First-principles data

Cl15Mo2Os2W (space group R32, #155) by r²SCAN+U+rVV10 → volume 24.1 Å³/atom
CoCsNaO3 (space group P21, #4) by r²SCAN+rVV10 → volume 16.7 Å³/atom
O14P2Pb3WZn3 (space group P321, #150) by r²SCAN+rVV10 → volume 13.5 Å³/atom; vs experiment: volume 13.79 Å³/atom (293 K, diffraction)
La4N2S3 (space group Pnnm) by r²SCAN → volume 23.9 Å³/atom
CoFe3Y2 (space group R-3m, #166) by r²SCAN → volume 16.4 Å³/atom
AgSe (space group P63/mmc, #194) by r²SCAN → volume 20.8 Å³/atom
KAgHgS2 (space group I-4m2) by r²SCAN+rVV10 → volume 23.6 Å³/atom
KTbTe2 (space group R-3m, #166) by r²SCAN+rVV10 → volume 35.1 Å³/atom
WCrSi (space group Cmcm), no spin by r²SCAN → volume 12.7 Å³/atom
FeO5Ti2 (space group P1, #1) by r²SCAN+U → volume 10.8 Å³/atom; vs experiment: FeO5Ti2 (Cmcm): volume 11.62 Å³/atom (diffraction)
HfNiIr2 (space group Cmcm) by r²SCAN → volume 14.6 Å³/atom
As2FeHO7 (space group P1, #1) by r²SCAN+U → volume 11.9 Å³/atom
Br6Mo2NRb3 (space group I4/mmm, #139) by r²SCAN+U+rVV10 → volume 32.0 Å³/atom
F3P (space group Pnma, #62) by r²SCAN+D4 → volume 17.1 Å³/atom
Li2TiN2 (space group Pmma) by HSE → volume 10.5 Å³/atom
EuF6Zr (space group Fm-3m, #225) by GGA-PBE → volume 22.2 Å³/atom